Computed values

r²SCAN run on LaxY1−xNbO4 (x = 0.75) (C2/c), random-alloy phase finished: volume per atom = 14 A^3/atom
r²SCAN run on HfCrC (P-62m) finished: volume per atom = 12 A^3/atom
r²SCAN run on alpha-Si3N4 (P31c) finished: volume per atom = 10 A^3/atom; vs experimental value: volume 10.49 Å³/atom (diffraction)
r2SCAN+rVV10 run on Ta2MoSe6 (C2/m) finished: volume per atom = 22 A^3/atom
r²SCAN run on HfxZr1−xC (x = 0.733) (Fm-3m), random-alloy phase finished: volume per atom = 13 A^3/atom
r²SCAN run on corundum-type Mg4Ta2O9 (P-3c1) finished: volume per atom = 11 A^3/atom; vs experimental value: volume 10.82 Å³/atom (diffraction)
r2SCAN+rVV10 run on Cd(SH)Br (P6_3mc) finished: volume per atom = 22 A^3/atom
r2SCAN+U run on Cu2Fe2Ge4O13 (P2_1/m) finished: volume per atom = 12 A^3/atom; vs experimental value: volume 11.83 Å³/atom (200 K, diffraction)
r²SCAN run on 6H-BaFeO3 finished: volume per atom = 12 A^3/atom; vs experimental value: BaFeO3 (R3m): volume 13.08 Å³/atom (293 K, diffraction)
r²SCAN run on MnSiN2 (Pna2_1) finished: volume per atom = 11 A^3/atom; vs experimental value: volume 10.89 Å³/atom (diffraction)
r²SCAN run on BaLa2PdO5 (P4/mbm) finished: volume per atom = 16 A^3/atom
r²SCAN run on SrZrxRu1−xO3 (x = 0.25) (Pnma), random-alloy phase finished: volume per atom = 13 A^3/atom
r2SCAN+rVV10 run on HfxCr1−xSe2 (x = 0.857) (P-3m1), random-alloy phase finished: volume per atom = 24 A^3/atom
r²SCAN run on Bi2O2(SeO4) (Ccce) finished: volume per atom = 14 A^3/atom
r2SCAN+rVV10 run on AgC2S2O6F6 (P-1) finished: volume per atom = 13 A^3/atom; vs experimental value: volume 13.86 Å³/atom (293 K, diffraction)
r2SCAN+rVV10 run on NiCoTe2 (Ibam) finished: volume per atom = 21 A^3/atom
r2SCAN+rVV10 run on PbxBa1−xS (x = 0.491) (Fm-3m), random-alloy phase finished: volume per atom = 30 A^3/atom
r²SCAN run on FePdTeO6 (P42nm) finished: volume per atom = 11 A^3/atom
r²SCAN run on Pd9Te4 (P2_1/c) finished: volume per atom = 18 A^3/atom; vs experimental value: volume 17.66 Å³/atom (diffraction)
r²SCAN run on Cu3Sb0.125As0.875S4 (I-42m), random-alloy phase finished: volume per atom = 18 A^3/atom
r2SCAN+U run on GdTi0.875Al0.125O3 (Pnma), random alloy finished: volume per atom = 12 A^3/atom
r²SCAN run on Hf2Zr2C3 (C2/m) finished: volume per atom = 15 A^3/atom
r²SCAN run on Hf0.25V0.75N (Fm-3m), random alloy finished: volume per atom = 10 A^3/atom
r²SCAN run on Ca3BN3 (P4/mmm) finished: volume per atom = 15 A^3/atom; vs experimental value: volume 14.78 Å³/atom (diffraction)